First-principles data

When EuRu$_{4}$Sb$_{12}$ in Im$\bar{3}$, cubic is calculated with r2SCAN, the total magnetic moment per atom is 0.38 μ_B/atom. When it is measured, the saturation moment per atom is 0.429 μB (filled skutterudite, single crystal, printed per Eu).
We ran r²SCAN+rVV10 on B19 TiPt in Pmma (remark: in its own antiferromagnetic order) and found that its total magnetic moment per atom is 0.00 μ_B/atom.
We ran RPBE on Ni$_{3}$S$_{2}$ in R32, rhombohedral and found that its total magnetic moment per atom is 0.00 μ_B/atom.
When VCo3 in P63/mmc is calculated with r²SCANh, the total magnetic moment per atom is 0.56 μ_B/atom.
We ran r²SCAN+D4 on β-CoAl (remark: in its own antiferromagnetic order) and found that its total magnetic moment per atom is 0.00 μ_B/atom.
When CrCl$_{2}$ in Pnnm, orthorhombic is calculated with PBE+U (remark: in its own antiferromagnetic order), the total magnetic moment per atom is 0.00 μ_B/atom.
When CsCeCdSe$_{3}$ in Cmcm, orthorhombic is calculated with PBE+D3, the total magnetic moment per atom is 0.17 μ_B/atom.
When MnP-type CrAs is calculated with r2SCAN (remark: in its own antiferromagnetic order), the total magnetic moment per atom is 0.00 μ_B/atom. In experiments on CrAs (zincblende, F-43m), the saturation moment per atom is 1.5 μB (film, 300 K, epitaxial on GaAs(001), field in plane, SQUID magnetometry).
When TiNiSb in F$\bar{4}$3m, cubic is calculated with r²SCAN+rVV10 (remark: in its own antiferromagnetic order), the total magnetic moment per atom is 0.00 μ_B/atom.
We ran RPBE on Ba$_{2}$BiFeS$_{5}$ in Pnma, orthorhombic (remark: in its own antiferromagnetic order) and found that its total magnetic moment per atom is 0.00 μ_B/atom.
When A15 V$_{3}$Ge is calculated with HSEsol, the total magnetic moment per atom is 0.28 μ_B/atom.
When cubic GaV$_{4}$Se$_{8}$ is calculated with revPBE, the total magnetic moment per atom is 0.38 μ_B/atom. Experiment gives GaV4Se8 (rhombohedral lacunar spinel, R3m) a saturation moment per atom of 0.06462 μB (single crystal, in a saturating field, SQUID magnetometry).
We ran revPBE+D3 on sursassite (Mn$_{2}$Al$_{3}$Si$_{3}$O$_{11}$(OH)$_{3}$) (remark: D3 may have made this false; in its own antiferromagnetic order) and found that its total magnetic moment per atom is 0.00 μ_B/atom.
We ran revPBE on gupeiite (Fe$_{3}$Si) and found that its total magnetic moment per atom is 1.28 μ_B/atom. In the lab, Fe3Si (Fm-3m) shows a saturation moment per atom of 1.2 μB (DO3, extrapolated to 0 K).
We ran B3LYP on BaCuB$_{2}$O$_{5}$ in C2, monoclinic and found that its total magnetic moment per atom is 0.11 μ_B/atom.
When perovskite RbMnF3 in Pm-3m is calculated with PBE+U (remark: in its own antiferromagnetic order), the total magnetic moment per atom is 0.00 μ_B/atom.
We ran vdW-DF-cx on D03 Mn$_{3}$Si (remark: in its own antiferromagnetic order) and found that its total magnetic moment per atom is 0.00 μ_B/atom.
When Ce$_{3}$Ga$_{3}$Ge$_{2}$O$_{10}$S$_{3}$ in P$\bar{6}$2c, hexagonal is calculated with BLYP, the total magnetic moment per atom is 0.14 μ_B/atom.
When LuCo$_{3}$ in R$\bar{3}$m, rhombohedral is calculated with rVV10, the total magnetic moment per atom is 0.91 μ_B/atom.
We ran optB86b-vdW on AlB2-type CrB$_{2}$ (remark: in its own antiferromagnetic order) and found that its total magnetic moment per atom is 0.00 μ_B/atom.
We ran optB86b-vdW on chalcopyrite AgFeSe2 in I-42d (remark: in its own antiferromagnetic order) and found that its total magnetic moment per atom is 0.00 μ_B/atom.
When ε-FeSi in P213 is calculated with revPBE+D3, the total magnetic moment per atom is 0.00 μ_B/atom. As measured, FeSi (phase not stated) has a saturation moment per atom of 0.1 μB (5 K, disordered alloy, per Fe atom, magnetisation measurements).
When CaCuP$_{2}$O$_{7}$ in P2$_{1}$/c, monoclinic is calculated with RPBE (remark: in its own antiferromagnetic order), the total magnetic moment per atom is 0.00 μ_B/atom.
When manganese tungsten oxide in P2/c is calculated with optB86b-vdW (remark: in its own antiferromagnetic order), the total magnetic moment per atom is 0.00 μ_B/atom.